Calculated properties

| Compound | Symmetry | System | Method | Result | expt. |
|---|---|---|---|---|---|
| ScBi2TiO6 | R3 | - | RPBE | electronic density of states near the Fermi level (within about 0.2 eV) 0.233 states/eV per atom | - |
| Ru$_{2}$CTe | #31 | +1.6% biaxial strain in (001), no Poisson relaxation | DFT-PBE | electronic density of states near the Fermi level (within about 0.2 eV) 0.624 states/eV per atom; E(ε) − E(0) 8.882 meV atom⁻¹; mean biaxial stress (tension positive) 5.412 GPa | - |
| ZrMoN$_{2}$ | #187 | +1% (0001) biaxial strain | DFT-PBEsol | electronic density of states near the Fermi level (within about 0.2 eV) 0.263 states/eV per atom; mean Fermi speed 2.396 10⁵ m/s; E(ε) − E(0) 3.644 meV atom⁻¹; mean biaxial stress (tension positive) 5.801 GPa | - |
| MnPtAs | #131 | - | revTPSS | electronic density of states near the Fermi level (within about 0.2 eV) 0.411 states/eV per atom; spin polarization near the Fermi level -5.84 %; highest spin moment of any atom 4.091 μ_B | - |
| L12 TaCo$_{3}$ | - | - | BLYP | electronic density of states near the Fermi level (within about 0.2 eV) 1.027 states/eV per atom; mean Fermi speed 2.470 10⁵ m/s | - |
| InAs | #225 | keeping the InSb lattice | PW91 | electronic density of states near the Fermi level (within about 0.2 eV) 0.813 states/eV per atom; mean Fermi speed 6.798 10⁵ m/s | - |
| TiInP$_{2}$ | #123 | keeping the ScInP$_{2}$ lattice | DFT-r2SCAN | electronic density of states near the Fermi level (within about 0.2 eV) 0.557 states/eV per atom; mean Fermi speed 4.232 10⁵ m/s; spin polarization near the Fermi level 72.21 %; highest spin moment of any atom 0.642 μ_B | - |
| 2H-BaCoO$_{3}$ | #194 | +2% (0001) biaxial strain | DFT-PBEsol | electronic density of states near the Fermi level (within about 0.2 eV) 0.467 states/eV per atom; spin polarization near the Fermi level -96.86 %; highest spin moment of any atom 0.795 μ_B; E(ε) − E(0) 6.408 meV atom⁻¹; mean biaxial stress (tension positive) 4.111 GPa | unstrained BaCoO3 (hexagonal, chains of face-sharing CoO6 octahedra, P63/mmc): ordered moment = 0.53 μB (for Co, neutron powder diffraction) |